Simulation summary

Pd3AgBi (P21/m), gap: HSE06, wavelength: 193, period: 100, width: 30, height: 150 / Meep, on r2SCAN+rVV10 / WGP ER (λ = 193 nm): 16.6 dB / 193 nm transmittance as a wire-grid polarizer: 26 %
AgHg3Y4 (I4/mmm), gap: HSE06, wavelength: 365, period: 100, width: 30, height: 150 / Meep, on PBEsol / WGP ER (λ = 365 nm): 26.5 dB / 365 nm transmittance as a wire-grid polarizer: 66 %
hafnon (HfO4Si) / Boltzmann equation in r2SCAN / off-diagonal fraction κOD/κL at 300 K (BTE, r2SCAN): 1.60 % / ratio of largest to smallest principal lattice thermal conductivity at 300 K from the phonon Boltzmann equation at the r²SCAN level: 1.15 / smallest eigenvalue of the κL tensor at 300 K (r2SCAN-BTE): 19.34 W/m·K / mean relative phonon linewidth at 300 K (r2SCAN): 1.0 % / isotropic average of the lattice thermal conductivity at 300 K at the r2SCAN level: 20.31 W/m·K [measured: thermal conductivity = 13.3 W/(m K) (polycrystal, 97.6% dense, 303 K, laser flash and hot disk)]
AgAlTe2 (I-42d) / Meep, on r2SCAN with the gap of HSE06 / polarization contrast ratio of the wire grid at a wavelength of 365 nm: 16.9 dB / TM transmittance of the wire grid at 365 nm: 73 %
inverse spinel NiFe2O4 (Imma), gap: HSE06, wavelength: 589, thickness: 500 / r2SCAN+U with independent particles and HSE06's gap, at long wavelengths / n(0) (IPA): 2.26 / IPA birefringence Δn(0) in the static limit: 0.070 [measured: NiFe2O4 (trevorite, Fd-3m): refractive index = 2.3 (at 589 nm)]
AgCd2GaS4 (Cm) / HSE (remark: with a line 99% as strong at 197 cm⁻¹) / HSE06 frequency of the most intense IR mode: 227 cm-1
B6Ti5 (Cmmm) / r²SCAN / intrinsic resistivity at 300 K: 17 micro-ohm cm
AsS2Sb2 (C2/m) / perturbation theory (r2SCAN) / optical dielectric constant (AMSET input): 14.6
GeSe2Sn (Pmc2_1) / r2SCAN+rVV10 / lattice thermal conductivity along the most conductive direction at 300 K (BTE, r2SCAN): 3.40 W/m·K
Pd3Se2 (R32) / r²SCAN / median-to-maximum ratio of the plasma frequencies along the three principal axes: 0.97 / solar absorptance αs (flat surface): 40 % / visible light transmittance of a film 10 nm thick: 30 % / plasmonic quality factor −ε1/ε2 at 633 nm: 0.24 / reflectance at 633 nm: 56 % / polarization contrast in reflectance at 633 nm: 13 points
AlCoFe2 (Pmmm), double counting: fixed, bands: r2scan, kelvin: 600 / r2SCAN+DMFT at 600 K with a fixed double counting / change in resistivity ρ on lowering the assumed scattering rate from Γ to Γ/10: 15 % / DMFT-calculated S²/ρ in the PM phase at 600 K: 0.0 μW/(cm K²) / paramagnetic-state electron thermal conductivity at 600 K from dynamical mean-field theory: 11.5 W/m·K
GaSn2Y5 (I4/mcm) / r²SCAN / bulk modulus B0: 62 GPa
Bi3Sb (R3m) / r2SCAN+rVV10 / bulk modulus B0: 36 GPa
NiAs-type IrSn (P6_3/mmc), (11-20) face / r²SCAN / WF: 4.7 eV
RuYb (Pm-3m) / r²SCAN / heat of formation: 0.0 eV/atom
Si3Tc5 (I4/mcm), (100) face / r²SCAN / WF: 4.5 eV